Calculated properties

P in R-3m | SCAN+rVV10 | volume per atom 25.8 A^3/atom [observed: P (Cmce): volume 19.03 Å³/atom (293 K, diffraction)]
Cs₂USe₄ in I4/mmm | PBEsol | single-crystal elastic constant C13 8.69 GPa | single-crystal elastic constant C33 35.33 GPa | single-crystal elastic constant C44 3.44 GPa | ν (Hill average) 0.316
PtNi₃SiGe in P6̄m2, cell parameters taken from CoNi₃SiGe | LDA | average DOS within approximately ±0.2 eV of the Fermi level 0.484 states/eV per atom
AgZnTe2 in I-42d, +3% uniaxial strain along [110] | PBEsol | volume per atom 28.9 A^3/atom
La3TiAl2O9 in P-3m1, -3% biaxial strain in the (11-20) plane | PBEsol | magnetization M 0.05 Bohr magnetons per atom
BaSrCa4P2Bi2 in P4mm, P4mm order with 100% unlike pairs | HSEsol (remark: doubtful: it includes the strain energy of another functional's geometry) | E − E(I4mm ordering) 4.109 meV atom⁻¹
krypton in R3̄m | PET-OMAD-S+D3(BJ) (machine-learned potential) | volume per atom 131.5 A^3/atom
PdAuSb₂ in P3̄m1, 2 GPa | PBEsol | single-crystal elastic constant C13 84.45 GPa | single-crystal elastic constant C33 201.6 GPa | single-crystal elastic constant C44 25.18 GPa | ν (Hill average) 0.412 | polycrystalline P-wave velocity 3.719 km s⁻¹ | speed of sound (shear waves, polycrystal) 1.438 km s⁻¹
In₂AlGa₂P₄As in Cm, +2.4% [100] uniaxial strain, lateral dimensions fixed | HSE06 | average nearest-neighbour interatomic distance 2.433 angstrom | minimum first-shell coordination distance d_min of In 2.539 angstrom | longest In–neighbour distance in the first coordination sphere 2.645 angstrom
Rb2SeI6 in Fm-3m | HSEsol | volume per atom 39.8 A^3/atom
SiSn in I-4m2 | r2SCAN | formation energy 0.47 eV/atom
C34H42N6NiS4 in P-1 | r2SCAN+D3(BJ) | lowest Γ-point phonon frequency excluding acoustic modes (imaginary reported as negative) 29.77 cm-1